Computed values

Within rev-vdW-DF2, MnCl2 (C2/m) is found to have a cell parameter a of 6.306 angstrom, a b lattice parameter of 3.649 angstrom, a unit cell dimension c of 6.172 angstrom, a calculated density of 3.131 g cm⁻³, a mean nearest-neighbour distance of 2.522 angstrom and a conventional unit cell angle β of 110.0 °. Experiment gives MnCl2 (hexagonal, R-3m) a density of 2.98 g/cm³ (298 K).

Within DFT (r2SCAN), In2Ga4As5Sb (P3m1) (-1% uniaxial strain along [11-20]) is found to have a cell parameter a of 4.160 angstrom, a unit cell dimension c of 20.59 angstrom, a calculated density of 5.444 g cm⁻³, a mean nearest-neighbour distance of 2.519 angstrom, a minimum first-shell coordination distance d_min of In of 2.591 angstrom and a longest In bond length in the first coordination shell of 2.717 angstrom.

Hf3SnO8 (P-43m) was studied in DFT (PBEsol), where its calculated VBM–CBM gap equals 3.92 eV.

Within DFT (PBE), beta-brass (CuZn) (at 2.5 GPa) (remark: without LO-TO splitting) is found to have a highest Γ-point phonon frequency of 205 cm^-1.

Within vdW-DF-cx, WSSe (R3m) is found to have a calculated VBM–CBM gap of 0.81 eV. Measurements on WSSe (R3m) find an optical gap of 1.77 eV (film, 1 layer, 295 K, micro-photoluminescence peak).

Within DFT (PBE), Ga2AsBi (P-4m2) (-2.25% biaxial strain in the (110) plane, other dimensions held) is found to have a mean nearest-neighbour distance of 2.564 angstrom, a minimum first-shell coordination distance d_min of Bi of 2.693 angstrom and a longest Bi bond length in the first coordination shell of 2.693 angstrom.

Au (Im-3m) was studied in MACE-MPA-0 (machine-learned potential), where its V/N equals 18.2 A^3/atom. When Au (Fm-3m) is measured, the volume is 16.88 Å³/atom (293 K, diffraction).

Within HSEsol, SnTe (R-3m) (on the lattice of GeTe) is found to have a calculated VBM–CBM gap of 0.00 eV. Experimentally, SnTe (phase not stated) has a band gap of 0.3 eV (8e+20 carriers per cm³, 4.2 K, p-type, tunnelling).

Within r2SCAN+rVV10, TiPBr (P-6m2) (+0.75% biaxial strain in the (0001) plane) (remark: doubtful: so small a gap may close between the k-points) is found to have a calculated VBM–CBM gap of 0.04 eV.

Li2PNbS6 (R3) was studied in DFT (PBE), where its calculated VBM–CBM gap equals 0.91 eV.

Ca2LaTaO6 (I4/m) was studied in PET-OMat-S (machine-learned potential), where its wavenumber of the lowest-lying optical phonon at the Brillouin zone centre (negative if imaginary) equals -194.4 cm^-1.

Within PET-OMat-S (machine-learned potential), Ni4ZnAl3 (P4/mmm) is found to have a wavenumber of the lowest-lying optical phonon at the Brillouin zone centre (negative if imaginary) of 107.2 cm^-1.

Na2Li2OTe (R-3m) was studied in HSE06@PBE, where its calculated VBM–CBM gap equals 1.33 eV.

Within DFT (PBEsol), TaTi3Si4 (Pmmm) is found to have an electronic density of states near the Fermi level (within about 0.2 eV) of 0.579 states/eV per atom.

Within MACE-MPA-0 (machine-learned potential), SrCaRu2O6 (Amm2) (-2% uniaxial strain along [010]) is found to have a V/N of 11.9 A^3/atom.

sodium gallium hydride (P42/nmc) was studied in GW (G0W0@PBE), where its calculated Eg (direct) equals 6.103 eV.

AgCoAl (I4mm) was studied in DFT (PBE) (remark: without LO-TO splitting), where its highest Γ-point phonon frequency equals 313 cm^-1.

MgCd2Se3 (P21) (+0.5% uniaxial strain along [010]) was studied in vdW-DF, where its me* equals 0.13 mₑ.

Al3P2As (P3m1) was studied in DFT-LDA, where its V/N equals 20.8 A^3/atom.

Within SevenNet-l3i5 (machine-learned potential), cubic lithium sulfide (+2.4% biaxial strain in the (110) plane) is found to have a V/N of 16.2 A^3/atom. Measurements on unstrained Li2S (Fm-3m) find a volume of 15.62 Å³/atom (diffraction).

tetragonal PTO was studied in DFT (PBEsol), where its static dielectric constant ε0 equals 75.5. In the lab, PbTiO3 (P4mm) shows a static permittivity of 190 (298 K).

Within DFT (PBE), cuprite-type silver(I) oxide is found to have a V/N of 18.6 A^3/atom. In the lab, it shows a volume of 17.98 Å³/atom (diffraction).

ordered In0.75Ga0.25P (R3m) was studied in r2SCAN+D4 (remark: doubtful: it includes the strain energy of another functional's geometry), where its E_f equals -0.37 eV per atom.

PbAl2ZrO6 (R32) was studied in DFT (PBEsol), where its hole effective mass (harmonic mean over directions) equals 1.232 mₑ.

Sn2HfTiO6 (I4mm) (on the lattice of Ge2HfTiO6) was studied in MACE-MPA-0 (machine-learned potential) (remark: without LO-TO splitting), where its highest Γ-point phonon frequency equals 781 cm^-1.

NiI2 (C2/m) (-2.4% uniaxial strain along [100]) was studied in rVV10, where its cell parameter a equals 6.725 angstrom, its b lattice parameter equals 4.017 angstrom, its unit cell dimension c equals 6.517 angstrom, its calculated density equals 5.897 g cm⁻³, its mean nearest-neighbour distance equals 2.731 angstrom and its minimum first-shell coordination distance d_min of I equals 2.731 angstrom. As measured, NiI2 (C2/m) has a = 6.765, b = 3.919 Å (quoted from Kuindersma, on the paper's own axes). As measured, unstrained NiI2 (CdCl2 type, R-3m) has a density of 5.834 g/cm³ (298 K).

ordered Si0.5Sn0.5 (Fm-3m) (+1.5% biaxial strain in the (001) plane, other dimensions held) was studied in MACE-MPA-0 (machine-learned potential), where its wavenumber of the lowest-lying optical phonon at the Brillouin zone centre (negative if imaginary) equals 147.5 cm^-1.

Within HSE06@PBE, GaAlO3 (R-3c) is found to have a calculated Eg (direct) of 4.801 eV. As measured, GaAlO3 (alloy, R-3c) has a band gap of 6.45 eV (film, XPS energy-loss onset).

Within DFT-LDA, tantalum phosphide (P-6m2) is found to have an electronic density of states near the Fermi level (within about 0.2 eV) of 0.145 states/eV per atom.

ScGa2Al3N6 (P3m1) was studied in PET-OMat-S (machine-learned potential), where its arithmetic mean of the Voigt and Reuss shear moduli equals 92.31 GPa, its E_VRH equals 234.7 GPa, its elastic stiffness coefficient c11 equals 314.7 GPa, its elastic stiffness coefficient c12 equals 111.8 GPa, its elastic stiffness coefficient c13 equals 90.73 GPa and its elastic stiffness coefficient c33 equals 324.9 GPa.

Within DFT-LDA, MnFeNi6 (P4/mmm) (+2% uniaxial strain along [001]) is found to have a net magnetic moment μ of 1.14 Bohr magnetons per atom.

Within DFT (PBEsol), HfZrWMo3 (R3m) (+1.5% biaxial strain in the (0001) plane) is found to have an electronic density of states near the Fermi level (within about 0.2 eV) of 0.518 states/eV per atom, a strain-induced change in total energy of 7.377 meV atom⁻¹ and a mean biaxial stress (tension positive) of 4.350 GPa.